Simulation summary

r²SCAN+D4 gives anti-NiAs-type chromium monohydride a shear modulus of a randomly oriented polycrystal of 102 GPa, an orientation-averaged Young's modulus of 222 GPa, a ν_iso of 0.0853, an elastic constant C11 of 217 GPa, an elastic constant C12 of 7.9 GPa and an elastic constant C13 of 37.8 GPa.

As measured, SmK3As2S8 (C2/c) has a volume of 27.49 Å³/atom (220 K, diffraction). PBE0 predicts that SmK3As2S8 [C2/c] has a volume per atom of 29 Å^3/atom.

Experiment gives In2Li2SiS6 (Cc) a = 12.074, b = 7.022, c = 12.08 Å (single crystal, 296 K, single-crystal diffraction, on the paper's own axes). r2SCAN predicts that In2Li2SiS6 [Cc] has a unit cell dimension a of 12.170 Å, a lattice constant b of 7.077 Å, a lattice parameter c of 12.150 Å and a crystallographic angle β of 110.04 degrees.

In the lab, CoCr2O4 (Fd-3m) shows a volume of 10.34 Å³/atom (diffraction). PET-OMATPES (a learned potential that was trained on r²SCAN), at its own relaxed structure and not DFT's gives spinel cobalt chromite [Fd-3m] a volume per atom of 10 Å^3/atom.